Simulation summary

Mn2SiSe4 (Cmmm) by DFT (PBEsol) => cell volume per atom 20 Å³/atom
MgPd2Cu (Fm-3m) by MS0 => cell volume per atom 14 Å³/atom
Mg2CdZnO4 (P-4m2), at 8 GPa by PET-OMat-S (machine-learned potential) => cell volume per atom 13 Å³/atom
Fe2Pt (Fd-3m) by hybrid DFT (HSE06) (remark: doubtful) => cell volume per atom 13 Å³/atom
HfV2N3 (P-6m2) by HSE12s => cell volume per atom 9 Å³/atom
Cu4Bi (I4/m) by SOGGA => cell volume per atom 14 Å³/atom
NiAs-type AlAs (P63/mmc), +2% uniaxial strain along [0001] by SCAN => cell volume per atom 18 Å³/atom; vs expt.: unstrained AlAs (F-43m): volume = 22.67 Å³/atom (diffraction)
Li4Br2IClF4 (Amm2) by DFT (PBEsol) => cell volume per atom 17 Å³/atom